Calculated properties

| formula | symmetry | case | method | remark | result | expt. |
|---|---|---|---|---|---|---|
| AgGa4AlTe8 | P-42m | - | r2SCAN+SOC | doubtful | hole mass (harmonic mean over directions) 0.224 m_e | - |
| TaRhGe | F-43m | - | MS-PBEl | - | computed band gap 1.1 eV | - |
| SbNbO4 | I41/a | - | DFT (LDA) | doubtful: it includes the strain energy of another functional's geometry | formation energy -2.3 eV/atom | - |
| IrRhZnAl | F-43m | (110) biaxial strain, ε = -2.4% | DFT-HSE06 | without LO-TO splitting | highest zone-center phonon 358 cm-1 | - |
| Cs2Pb2I2Cl3Br | Amm2 | +1.8% shear strain between [100] and [001] | DFT-HSE06 | - | computed smallest direct gap 2.385 eV; energy relative to the unstrained cell 0.201 meV/atom; shear stress 0.089 GPa | - |
| PdCuNiSn2 | P3m1 | - | optB86b-vdW | - | density of states within about 0.2 eV of the Fermi level 0.354 states/eV per atom | - |
| Hf6NiGe2 | P-62m | - | DFT-r2SCAN | without LO-TO splitting | highest zone-center phonon 226 cm-1 | - |
| Ca2WO5 | C2 | - | HISS | - | computed smallest direct gap 5.985 eV | - |
| Ba2TiGeO6 | Fm-3m | - | DFT (LDA) | - | computed smallest direct gap 2.813 eV | - |
| Ru7Al2 | P-3m1 | constrained to the Fe7Al2 lattice | OFR2 | - | density of states within about 0.2 eV of the Fermi level 0.703 states/eV per atom; spin polarisation near the Fermi level -16.12 %; largest spin moment on one atom 0.771 μB | - |
| B5Bi2As2Sb | R3m | (0001) biaxial strain, ε = +2% | MACE-MPA-0 (machine-learned potential) | - | lowest optical phonon at the zone centre (negative if imaginary) 42.27 cm⁻¹ | - |
| MgZnO2 | P-4m2 | at 1.5 gigapascals | GW (G0W0@r2SCAN) | - | computed band gap 4.2 eV | Mg0.5Zn0.5O (alloy): band gap = 4.5 eV (film, metastable solid solution) |
| AlSc2In | P4/mmm | - | DFT-HSE06 | - | density of states within about 0.2 eV of the Fermi level 0.542 states/eV per atom | - |
| MnAlSn | Pnma | - | DFT-HSE06 | - | lowest optical phonon at the zone centre (negative if imaginary) 99.59 cm⁻¹ | - |
| SrCuO2 | P4/mmm | constrained to the CaCuO2 lattice | DFT-r2SCAN | - | density of states within about 0.2 eV of the Fermi level 0.169 states/eV per atom; mean Fermi velocity 6.941 10⁵ m/s; largest spin moment on one atom 0.000 μB | - |
| Mo2IrSi3 | P4/mmm | (110) biaxial strain, ε = +2% | HSE03 | without LO-TO splitting | highest zone-center phonon 366 cm-1 | - |
| InAsS3 | Cmc21 | - | optB88-vdW | - | computed smallest direct gap 1.411 eV | - |
| SrIrFeGe2 | I-4m2 | - | DFT (LDA) | - | magnetic moment 0.2 μB/atom | - |
| Ge5SiN8 | F-43m | (111) biaxial strain, ε = -0.75% | DFT (LDA) | - | computed smallest direct gap 1.909 eV | - |
| Sr2GaNbO6 | I4/m | - | PET-OMAD-S (machine-learned potential) | - | volume 12 Å³/atom | - |
| SnNb2O6 | C2/c | -3.6% uniaxial strain along [100], other dimensions held | DFT-HSE06 | - | computed smallest direct gap 2.467 eV | - |
| calcite-type CdCO3 | - | at 1.5 gigapascals | DFT-r2SCAN | - | volume 11 Å³/atom | CdCO3 (R-3c) at ambient pressure: volume = 11.39 Å³/atom (diffraction) |
| vacancy-ordered double perovskite Cs2HfBr6 | - | - | HISS | - | computed band gap 5.0 eV | - |
| SnGeSi2O8 | P2/m | - | N12 | - | computed smallest direct gap 2.932 eV | - |